We ran EAM (force field) on NiCuAl (P3m1) (+3.6% biaxial strain in the (10-10) plane) and found that its volume is 13.6 Å³/atom.
When Rh2CoPtAl4 (Cmmm) is calculated with DFT-PBEsol, the density of states within about 0.2 eV of the Fermi level is 0.399 states/eV per atom, the spin polarisation near the Fermi level is -2.44 % and the largest spin moment on one atom is 0.250 μB.
When ZrSiO4 (Imm2) (sheared by +3.6% between the [100] and [001] axes) is calculated with DFT-PBE, the mean electron mass is 0.69 m_e.
We ran DFT-PBE on YVO3 (Pm-3m) (remark: not the ground state) and found that its energy of formation is -2.66 eV/atom.
We ran DFT-PBE on WVS4 (P-6m2) (uniaxially strained by +0.5% along [1-100]) and found that its computed band gap is 0.00 eV.
When ZnPbZr2S6 (Pmm2) is calculated with PET-MAD-S 1.6 (machine-learned potential), the lowest optical phonon at the zone centre (negative if imaginary) is 13.04 cm⁻¹.
When CsI (Fm-3m) (-3% biaxial strain in the (001) plane) is calculated with MACE-MPA-0 (machine-learned potential) (remark: without LO-TO splitting), the top optical phonon is 80 cm-1. Experiment gives unstrained CsI (Pm-3m) a highest zone-centre phonon of 63.7 cm⁻¹ (give or take 1.7).
We ran DFT-PBEsol on orthorhombic BaPbO3 ((001) in-plane biaxial strain of +1.6%) and found that its energy relative to the unstrained cell is 4.374 meV/atom and its mean in-plane stress, positive in tension is 2.651 GPa.
When YNbO4 (P-1) is calculated with SevenNet-0 (machine-learned potential), the elastic Debye temperature is 359.6 K.
When LaAuAl (P63/mmc) is calculated with SevenNet-l3i5 (machine-learned potential), the bulk modulus is 61 GPa.
We ran DFT-PBEsol on AlSb (F-43m) (-1.2% biaxial strain in the (111) plane) and found that its hole mass (harmonic mean over directions) is 0.181 m_e, its energy relative to the unstrained cell is 3.181 meV/atom and its mean in-plane stress, positive in tension is -1.437 GPa. Experimentally, unstrained AlSb (F-43m) has a hole mass of 0.4 m_e.
When CuAu-ordered GaAlAs2 is calculated with HSE06@PBE, the computed band gap is 1.57 eV.
We ran DFT-PBEsol on hexagonal K3Bi (P63/mmc) and found that its energy of formation is -0.29 eV/atom. In the lab, it shows a formation enthalpy of -226.5 kJ/mol, or -0.5869 eV/atom.
We ran DFT (r2SCAN) on RbFe2S3 (Cmcm) (+1.6% uniaxial strain along [100]) and found that its net moment is 0.83 μB/atom.
We ran DFT (r2SCAN) on a sheet of SnCdSe2 (+3% uniaxial strain along a shortest lattice vector) and found that its transverse strain in the plane is -0.335 %.
When AlGaN2 (Pmc21) is calculated with PET-OMat-S (machine-learned potential), the energy of formation is -0.99 eV/atom.
We ran HSE06@PBE on Cd2SeTe (P3m1) and found that its computed smallest direct gap is 0.790 eV.
We ran SevenNet-0 (machine-learned potential) on Pb4C3Ge (P-43m) and found that its energy of formation is 1.37 eV/atom.
We ran GFN1-xTB (tight binding) on a nanosheet of Ge and found that its density of states within about 0.2 eV of the Fermi level is 0.112 states/eV per atom and its mean in-plane Young's modulus of the sheet is 48.40 N/m.
We ran PBEsol+D3(BJ) on Zn4S3Se (Pm) and found that its volume is 19.4 Å³/atom.
We ran HSE06@PBE on Ba2LaTaO6 (Fm-3m) and found that its computed band gap is 5.19 eV.
We ran WC on a nanosheet of TiSSe (remark: doubtful) and found that its density of states within about 0.2 eV of the Fermi level is 0.169 states/eV per atom.
When Sb2V2P3Cl3 (Pmm2) is calculated with SevenNet-l3i5 (machine-learned potential) (remark: without LO-TO splitting), the top optical phonon is 546 cm-1.
We ran MACE-MPA-0 (machine-learned potential) on HfZr2TiO8 (I-4) (uniaxially strained by +2% along [110]) and found that its energy relative to the unstrained cell is -1.247 meV/atom and its uniaxial stress, positive in tension is -1.089 GPa.
We ran DFT-PBE on a nanosheet of GeSSe and found that its ionization energy is 5.45 eV.
We ran PET-MAD-S 1.6 (machine-learned potential) on LiRhIn2 (Fm-3m) and found that its bulk modulus is 96 GPa.
When Mg2Dy (P63/mmc) is calculated with DFT-PBEsol, the volume is 25.3 Å³/atom.
When a nanosheet of ScFeCl6 (-1% in-plane biaxial strain) is calculated with PW91, the net moment is 0.62 μB/atom.
We ran r2SCAN+rVV10 on AgFeHf2O6 (R3) and found that its net moment is 0.50 μB/atom.
We ran DFT-PBE on Mn3Fe3GaSi (R3m) (uniaxial strain ∥ [0001]: +1.5%, transverse dimensions constant) (remark: doubtful) and found that its computed band gap is 0.00 eV.
We ran DFT (LDA) on CrMnTe2 (Pnnm) ((001) in-plane biaxial strain of +0.75%) and found that its lattice constant a is 5.945 Å, its lattice constant b is 6.721 Å, its lattice constant c is 3.824 Å, its density is 7.872 g/cm³, its mean distance to the nearest neighbour is 2.671 Å and its shortest distance from Te to its first shell of neighbours is 2.669 Å.
When Mg2Cu (Fddd) is calculated with DFT (r2SCAN), the volume is 17.7 Å³/atom. Experimentally, it has a volume of 18.22 Å³/atom (diffraction).